Sr2RhPd3Ga4 (P-4m2, tetragonal) / DFT (r2SCAN) / absorptive part of the interband relative permittivity at 0.5 eV: 89 / absorptive part of the interband relative permittivity at 0.75 eV: 73 / absorptive part of the interband relative permittivity at 1 eV: 38 / absorptive part of the interband relative permittivity at 1.25 eV: 32 / absorptive part of the interband relative permittivity at 1.5 eV: 22 / absorptive part of the interband relative permittivity at 2 eV: 14
Sc2RhGe2 (P4/mbm, tetragonal) / DFT (r2SCAN) / unscreened Drude plasma energy: 3.19 eV / smallest principal value of unscreened ħω_p: 2.87 eV / lowest volume plasmon energy Ep: 15.85 eV / total solar absorptance of an opaque surface: 51 % / visible light transmission (VLT) through a 10 nm film: 23 % / width of the hyperbolic region: 0.00 eV
NiCuAuZn (F-43m, cubic) / DFT (r2SCAN) / plasma frequency ωp: 7.30 eV / vF,rms: 8.15 ×10⁵ m/s / electrical resistivity times electron MFP: 7.53 ×10⁻¹⁶ Ω m²
Ba5In5Sn (P-6m2) / DFT (r2SCAN) / unscreened Drude plasma energy: 1.93 eV / smallest principal value of unscreened ħω_p: 1.67 eV / lowest volume plasmon energy Ep: 9.60 eV / −ε′/ε″ (633 nm): 0.04 / total solar absorptance of an opaque surface: 47 % / visible light transmission (VLT) through a 10 nm film: 27 %
Ba2Pd8P (Amm2, orthorhombic) / DFT (r2SCAN) / stiffness coefficient c11: 167 GPa / stiffness coefficient c12: 74.9 GPa / stiffness coefficient c13: 88.2 GPa / stiffness coefficient c22: 138 GPa / stiffness coefficient c23: 81.9 GPa / stiffness coefficient c33: 148 GPa
Hf7SiO16 (P-1) / DFT (r2SCAN) / Hf 5d electron count per atom (filled states): 1.7 / centroid of the occupied Hf 5d PDOS (E_VBM = 0): -3.37 eV / Si 3p electron count per atom (filled states): 0.9 / centroid of the occupied Si 3p PDOS (E_VBM = 0): -4.57 eV / O 2p electron count per atom (filled states): 5.0 / centroid of the occupied O 2p PDOS (E_VBM = 0): -2.43 eV
Ni9Al2Si (P4/mmm, tetragonal) / DFT (r2SCAN) / shear modulus G: 106 GPa / Young's modulus E: 273 GPa / Poisson's ratio (μ): 0.29 / density: 7.84 g/cm^3 / bulk modulus B: 213 GPa / universal anisotropic index: 0.98
NaCrSi2O6 pyroxene / hybrid DFT (HSE06) / largest sphere-integrated Cr moment magnitude: 2.44 μ_B; vs measured: ordered moment 2.3 μB (for Cr)
Y8Pt3AsTe4 (R-3m, rhombohedral) / r2SCAN+rVV10 / mean atoms-in-molecules (AIM) basin volume for Y: 16.0 Å^3 / mean atoms-in-molecules (AIM) basin volume for Pt: 35.4 Å^3 / mean atoms-in-molecules (AIM) basin volume for As: 34.1 Å^3 / mean atoms-in-molecules (AIM) basin volume for Te: 40.2 Å^3
La3Ni2Pd2Ge4 (Immm, orthorhombic) / DFT (r2SCAN) / magnitude of CQ(Pd): 283 MHz / Pd NQR frequency ν_NQR (highest line): 84.1 MHz
CsCeTe2 (P63/mmc, hexagonal) / r2SCAN+rVV10 / electron effective mass m*: 19.00 mₑ
LiSrIn (Imma, orthorhombic) / DFT (r2SCAN) / volume per atom: 28.5 A^3/atom
Ba12Pd6Bi (Im-3) / DFT (r2SCAN) / bulk modulus B: 18 GPa
Y3Ni4Si4 (Immm, orthorhombic) / DFT (r2SCAN) / closest Ni–Si contact distance: 2.26 Å / closest Y–Si contact distance: 2.98 Å / closest Y–Ni contact distance: 3.01 Å
Ba9Mg4H (I4/m, tetragonal) / DFT (r2SCAN) / average QTAIM charge of Ba: 0.77 e / average QTAIM charge of Mg: -1.53 e / average QTAIM charge of H: -0.82 e
Ra3PaO6 (R-3, rhombohedral) / DFT (r2SCAN) / mean atoms-in-molecules (AIM) basin volume for Ra: 31.0 Å^3 / mean atoms-in-molecules (AIM) basin volume for Pa: 15.9 Å^3 / mean atoms-in-molecules (AIM) basin volume for O: 18.4 Å^3